Simulation summary

At the DFT (r2SCAN) level, Nb$_8$Ni$_3$Au (C2/m, No. 12) shows a Debye temperature from elastic wave velocities of 357.9 K. According to HSEsol, PdAu5Cu4 (Cmmm) has a DOS within ~0.2 eV of E$_F$ of 0.199 states/eV per atom. At the DFT (r2SCAN) level, SmSF (R-3m) shows a net magnetic moment μ of 1.67 μB per atom. At the DFT-PBEsol level, CdZnS2 (P-4m2) (-1.6% biaxial strain in the (110) plane) shows an ε$_s$ of 9.5. At the r²SCAN+SOC level, La4SbP2Se (P2/m) shows an atomic volume of 29.8 Å3/atom. According to rSCAN, BaPdS$_2$ (Cmcm, No. 63) (-1% biaxial strain in the (001) plane) has a calculated bandgap of 0.64 eV. At the SevenNet-0+D3(BJ) (machine-learned potential) level, In3PAs2 (I-4m2) shows an atomic volume of 27.3 Å3/atom. According to DFT-PBEsol, HfTiTl$_4$Al$_6$ (I-42m, No. 121) has an atomic volume of 20.2 Å3/atom. At the DFT-PBEsol level, HgMg$_3$S$_3$Te (R3m, No. 160) shows a bulk modulus B of 51 GPa. At the SevenNet-0 (machine-learned potential) level, LuCuO$_3$ (Pm-3m, No. 221) (on the lattice of LaCuO3) shows a polycrystalline longitudinal elastic wave velocity v$_l$ of 5.175 km s⁻¹, a transverse sound velocity v$_t$ of the polycrystalline aggregate of 2.819 km s⁻¹ and a Debye temperature from elastic wave velocities of 413.4 K. According to MACE-MPA-0 (machine-learned potential), BaVNiP$_2$ (I-4m2, No. 119) (-1% biaxial strain in the (001) plane) has a ΔE vs. the undeformed cell of 1.490 meV per atom and a ⟨σ$_∥$⟩ (tension positive) of -1.238 GPa. At the hybrid DFT (HSE06) level, SrGeP$_2$O$_8$ (C2/m, No. 12) (remark: doubtful: it includes the strain energy of another functional's geometry) shows a formation energy of -2.51 eV/atom. Measurements on unstrained BaSi2 (P-3m1) find a volume of 25.20 Å³/atom (diffraction). At the MS-PBEl level, trigonal BaSi2 (P-3m1) (-3% uniaxial strain along [1-100]) shows an atomic volume of 25.4 Å3/atom. At the DFT (r2SCAN) level, Rb$_2$Sc$_2$Bi$_2$Te (I4/mmm, No. 139) (on the lattice of Rb2Sc2Bi2Se) shows a mean NN distance of 3.018 Å and an avg. NN distance at the Te site (4 neighbors) of 2.561 Å. At the DFT (r2SCAN) level, SrPb5Te6 (C2/m) (on the lattice of SrCa5Te6) shows a calculated lowest direct band-gap energy E$_{dir}$ of 1.332 eV. At the DFT (r2SCAN) level, K$_3$BBi$_2$ (C2/c, No. 15) shows a calculated lowest direct band-gap energy E$_{dir}$ of 1.462 eV. According to DFT (LDA), TaNb$_6$WC$_4$ (P3m1, No. 156) (at 8 GPa) has a DOS within ~0.4 eV of E$_F$ of 0.454 states/eV per atom. According to DFT-PBEsol, Ca2SiO4 (P21/m) has a m$_e$* of 0.52 m0. At the DFT (r2SCAN) level, Co$_2$NiAgAl$_4$ (Pmm2, No. 25) (remark: doubtful) shows a lowest zone-center optical phonon frequency (negative if imaginary) of 72.67 1/cm. According to HSE03, PtMn (P4/mmm, No. 123) (+1% biaxial strain in the (100) plane) has a net magnetic moment μ of 0.00 μB per atom. In the lab, CdS (wurtzite, P63mc) shows an electron mass of 0.21 m_e (300 K). According to mBJ, cadmium sulfide (P3m1, No. 156) has a m$_e$* of 0.25 m0. According to GAM, Pb$_7$S$_5$SeTe (R3m, No. 160) (remark: doubtful: it includes the strain energy of another functional's geometry) has a formation energy of -0.38 eV/atom. Experiment gives unstrained PtAl2 (Fm-3m) a volume of 17.20 Å³/atom (diffraction). At the LAK level, fluorite-type platinum dialuminide (Fm-3m, No. 225) (-1% uniaxial strain along [111]) shows an atomic volume of 17.2 Å3/atom. According to N12, Hf$_2$CN (C2/m, No. 12) (at 4.5 GPa) has a reflectance at 589 nm of 37.69 %, a 589 nm refractive index of 1.194, an extinction coefficient k at 589 nm of 1.688, a 193 nm refractive index of 2.557 and an extinction coefficient k at 193 nm of 1.931.